Computed values

| Crystal | Space group | Case | Method | Mean atomic volume [Å3/atom] | observed |
|---|---|---|---|---|---|
| T′-La2O4Pd | I4/mmm | under an applied pressure of 6 GPa | GGA-PBE | 14.4 | La2O4Pd (I4/mmm) at ambient pressure: volume 14.82 Å³/atom (diffraction) |
| CuLa2RuSb4 | P-4m2 | -0.5% equibiaxial strain in (100) | GGA-PBE | 25.4 | - |
| O6SnSr2Ti | P4/mmm | - | GGA-PBEsol | 12.6 | - |
| cubic SrTiO3 | Pm-3m | +0.8% uniaxial strain along [111] | rigid-ion Morse (force field) | 12.1 | unstrained SrTiO3 (Pm-3m): volume 11.91 Å³/atom (diffraction) |
| Co2PtRh | P3m1 | - | GGA-PBEsol | 12.7 | - |
| HfO8Zr3 | P4/mmm | under an applied pressure of 4.5 GPa | LDA | 10.3 | - |
| Ag2Cu3InSn2 | Pm | - | MACE-MPA-0 (machine-learned potential) | 18.8 | - |
| GaIn3O6 | R3 | - | GGA-PBE | 12.4 | - |
| AgO6Ti2Y | Pmn21 | - | GGA-PBEsol | 11.1 | - |
| Ge3Si2Sn | Cm | ordered, space group Cm | GFN1-xTB (tight binding) | 24.5 | - |
| AgCo | P63/mmc | NM calculation | GGA-PBEsol | 13.4 | - |
| GeSi5W3 | Fmm2 | - | r²SCAN | 13.7 | - |
| SnGeO4 | Cmmm | at 2.5 GPa | GGA-PBEsol | 10.7 | - |
| L10 FeNi | P4/mmm | +1% equibiaxial strain in (001) | GGA-PBEsol | 10.9 | unstrained FeNi (P4/mmm): volume 11.49 Å³/atom (diffraction) |
| ZnO | F-43m | -0.8% uniaxial strain along [111] | rigid-ion Morse (force field) | 11.6 | unstrained ZnO (P63mc): volume 11.90 Å³/atom (293 K, diffraction) |
| Al2LaLuO6 | R32 | - | GGA-PBE | 10.8 | - |
| CoGa5Y | P4/mmm | - | GGA-PBE | 17.5 | - |
| rhombohedral Sb | R-3m | at 4 GPa | GGA-PBE | 28.9 | Sb (R-3m) at ambient pressure: volume 29.99 Å³/atom (78 K, diffraction) |
| AlIn2O6Sc | R3 | - | PET-OMat-S (machine-learned potential) | 11.7 | - |
| GeSi3O8 | C2/m | - | GGA-PBEsol | 8.3 | - |
| Si3C | P3m1 | - | LDA | 14.3 | - |
| CoCu2NiTi4 | P4mm | +2.4% equibiaxial strain in (110) | EAM (force field) | 15.0 | - |
| titanium monoxide (TiO) | P63/mmc | - | WC | 9.5 | TiO (Fm-3m): volume 9.11 Å³/atom (diffraction) |
| ZrSiO4 | Pmma | - | PET-OMAD-S (machine-learned potential) | 23.0 | ZrSiO4 (I41/amd): volume 10.88 Å³/atom (diffraction) |